Calculated properties

* GeSb2S4 (space group R-3m): optB86b-vdW (remark: doubtful: it includes the strain energy of another functional's geometry) ΔE (vs. R3m phase) 181.4 meV atom⁻¹
* Cu3Au-type MnPt3, collinear AFM, moments changing sign from one (001) plane to the next: PBEsol average DOS within approximately ±0.4 eV of the Fermi level 0.905 states/eV per atom, max. atomic spin moment ms 3.777 μ_B [lab value: MnPt3 (Cu3Au type, Pm-3m): ordered moment 3.64 μB (for Mn)]
* Fe2SSe (space group P4/nmm), +1.5% biaxial strain in the (001) plane: rev-vdW-DF2 (remark: doubtful) volume 17 Å³/atom
* ordered Ta0.5Nb0.5N (space group No. 156): r2SCAN volume 13 Å³/atom
* ordered In0.75Al0.25P (space group No. 215): PBE volume 25 Å³/atom
* CsLi2FeO3 (space group Pmmn): PBE+U lattice parameter a 5.915 Å, unit-cell edge length b 5.937 Å, cell parameter along the c axis 7.560 Å
* RbMn2AsSe (space group I-4m2): PBEsol (remark: not the ground state) E_f 0.0 eV/atom
* SiSn (space group Cm): PET-MAD-S 1.6 (machine-learned potential) volume 27 Å³/atom
* L12 ScAl3 (space group Pm-3m): r2SCAN bulk elastic modulus 94 GPa [lab value: bulk modulus 91.5 GPa (L12 ordered cubic, 298 K)]
* Nb-Ru-Ir-Co compound NbRuIrCo (space group No. 47): PBEsol transverse elastic wave velocity in the polycrystal 3.429 km s⁻¹, elastic Debye temperature θD 476.9 K
* Al2BIn3N6 (space group No. 157): HSE06@PBE theoretical Eg^dir 1.952 eV
* tantalum vanadium molybdenum oxide TaVMo2O11 (space group No. 160): PBE+D3(BJ) volume 15 Å³/atom
* Hg6S2Se3Te (space group No. 5): Stillinger-Weber (force field) bulk elastic modulus 55 GPa
* Cu2CoSnSe4 (space group Fmm2), +1.5% uniaxial strain along [001]: MACE-MPA-0 (machine-learned potential) volume 23 Å³/atom [lab value: unstrained Cu2CoSnSe4 (I-42m): volume 22.72 Å³/atom (diffraction)]
* PbCd5S2Se4 (space group Cm), -1.5% uniaxial strain along [010]: r2SCAN theoretical band gap 1.1 eV
* AlAs4Ga3InN (space group No. 8): PBEsol average DOS within approximately ±0.2 eV of the Fermi level 0.045 states/eV per atom
* ordered SbCl1.5Br1.5 (space group No. 6): LDA (remark: doubtful: it includes the strain energy of another functional's geometry) E_f -0.9 eV/atom
* WMoO6 (space group Cmm2), +2% uniaxial strain along [100], other dimensions held: PBE strain energy 3.119 meV atom⁻¹, applied uniaxial stress (σ > 0 for tension) 3.752 GPa
* cadmium indium aluminum selenide CdInAlSe4, 2D sheet, at the lattice parameters of CdInAlS4: TPSS (remark: doubtful) electron affinity χ 3.9 eV
* InI, sheet: HSE06@PBE theoretical Eg^dir 2.719 eV
* zirconium titanium tungsten nitride ZrTiWN3 (space group No. 156): PBEsol average DOS within approximately ±0.2 eV of the Fermi level 0.448 states/eV per atom
* calcium manganese oxide CaMn2O3 (space group No. 65): CHGNet 0.3.0 (machine-learned potential) volume 14 Å³/atom
* HfSSe, 2D sheet: PBE ionisation energy 5.8 eV
* 14H-CSi, +3% (0001) biaxial strain, out-of-plane dimension fixed: GFN1-xTB (tight binding) effective mass of electrons 0.65 m_0 [lab value: unstrained CSi (alpha, wurtzite, P63mc): electron mass 0.6 m_e (300 K)]
* GeC3O8 (space group C2): SevenNet-l3i5+D3(BJ) (machine-learned potential) (remark: without LO-TO splitting) maximum zone-center phonon frequency (no LO-TO splitting) 1174 1/cm
* molybdenum selenide MoSe2, 2D sheet, biaxial strain ε∥ = -1%: r2SCAN+rVV10 theoretical Eg^dir 1.804 eV
* CsGeBrI2 (space group P4/mmm), on the lattice of CsGeClI2: PBEsol lowest Γ-point phonon frequency excluding acoustic modes (imaginary reported as negative) -70.66 1/cm
* ordered Hf0.5Zr0.5GeO4 (space group No. 21): WC (remark: doubtful: it includes the strain energy of another functional's geometry) E_f -2.5 eV/atom
* CdZnAl4O8 (space group F-43m): SevenNet-l3i5 (machine-learned potential) volume 10 Å³/atom
* Ba2ZrTiO6 (space group Fm-3m): r2SCAN orientationally averaged effective hole mass (harmonic average) 1.167 m_0
* InAl2BAs4 (space group P3m1): PET-MAD-S 1.6 (machine-learned potential) E_f -0.2 eV/atom
* iron gallium arsenide Fe2GaAs (space group No. 4), (001)-plane biaxial strain: +1%: LDA volume 12 Å³/atom